First-principles data

tetragonal ZnCu4NiMg2 (P4/mmm)
functional: r2SCAN
unscreened plasma energy of free electrons: 6.80 eV
lowest plasmon: 11.38 eV
plasmonic quality −ε1/ε2 at 633 nm: 1.2
sunlight absorbed by an opaque piece: 25 %
daylight through a 10 nm film: 33 %
width of hyperbolic range: 0.00 eV

tetragonal Ga2Rh2Ca (P4/mbm)
functional: r2SCAN
unscreened plasma energy of free electrons: 4.81 eV
least unscreened plasma energy over polarisations: 3.99 eV
lowest plasmon: 14.45 eV
sunlight absorbed by an opaque piece: 46 %
daylight through a 10 nm film: 32 %
width of hyperbolic range: 0.00 eV

tetragonal RuYLa2Sr (P4/mmm)
functional: r2SCAN
unscreened plasma energy of free electrons: 2.86 eV
least unscreened plasma energy over polarisations: 2.56 eV
lowest plasmon: 10.05 eV
sunlight absorbed by an opaque piece: 43 %
daylight through a 10 nm film: 28 %
width of hyperbolic range: 0.00 eV

monoclinic IrY2Ge (P21/m)
functional: r2SCAN
unscreened plasma energy of free electrons: 2.88 eV
least unscreened plasma energy over polarisations: 2.17 eV
lowest plasmon: 14.95 eV
plasmonic quality −ε1/ε2 at 633 nm: 0.05
sunlight absorbed by an opaque piece: 45 %
daylight through a 10 nm film: 31 %

rhombohedral Pt2PdMg4 (R-3m)
functional: r2SCAN
unscreened plasma energy of free electrons: 5.49 eV
least unscreened plasma energy over polarisations: 5.02 eV
lowest plasmon: 7.05 eV
plasmonic quality −ε1/ε2 at 633 nm: 0.83
sunlight absorbed by an opaque piece: 29 %
daylight through a 10 nm film: 30 %

Ca2CuP (Amm2)
functional: r2SCAN
unscreened plasma energy of free electrons: 1.49 eV
least unscreened plasma energy over polarisations: 1.06 eV
lowest plasmon: 13.12 eV
sunlight absorbed by an opaque piece: 62 %
daylight through a 10 nm film: 40 %
width of hyperbolic range: 0.00 eV

rhombohedral AlAgMg6Ba2 (R-3m)
functional: r2SCAN
unscreened plasma energy of free electrons: 2.77 eV
least unscreened plasma energy over polarisations: 2.10 eV
lowest plasmon: 9.25 eV
plasmonic quality −ε1/ε2 at 633 nm: 0.42
sunlight absorbed by an opaque piece: 36 %
daylight through a 10 nm film: 24 %

orthorhombic GaRhGe (Ima2)
functional: r2SCAN
unscreened plasma energy of free electrons: 6.06 eV
least unscreened plasma energy over polarisations: 4.99 eV
lowest plasmon: 17.36 eV
plasmonic quality −ε1/ε2 at 633 nm: 0.59
sunlight absorbed by an opaque piece: 36 %
daylight through a 10 nm film: 32 %

rhombohedral Rh3NiB3 (R-3)
functional: r2SCAN
unscreened plasma energy of free electrons: 3.26 eV
least unscreened plasma energy over polarisations: 3.19 eV
lowest plasmon: 22.70 eV
sunlight absorbed by an opaque piece: 44 %
daylight through a 10 nm film: 28 %
width of hyperbolic range: 0.00 eV

tetragonal AlMnO4 (I41md)
functional: r2SCAN+U
unscreened plasma energy of free electrons: 0.94 eV
least unscreened plasma energy over polarisations: 0.83 eV
lowest plasmon: 7.76 eV
sunlight absorbed by an opaque piece: 75 %
daylight through a 10 nm film: 69 %
width of hyperbolic range: 0.00 eV

rhombohedral TiSe2 (R-3m)
functional: r2SCAN+rVV10
unscreened plasma energy of free electrons: 1.79 eV
least unscreened plasma energy over polarisations: 0.62 eV
lowest plasmon: 6.83 eV
plasmonic quality −ε1/ε2 at 633 nm: 0.12
sunlight absorbed by an opaque piece: 59 %
daylight through a 10 nm film: 59 %
measured: TiSe2 (P-3m1): plasma energy 0.992 eV (single crystal, in the basal plane, 300 K, Drude-Lorentz fit to infrared reflectance)

tetragonal ZnRhW (P4/nmm)
functional: r2SCAN
unscreened plasma energy of free electrons: 5.21 eV
least unscreened plasma energy over polarisations: 4.26 eV
lowest plasmon: 14.55 eV
sunlight absorbed by an opaque piece: 38 %
daylight through a 10 nm film: 12 %
width of hyperbolic range: 0.00 eV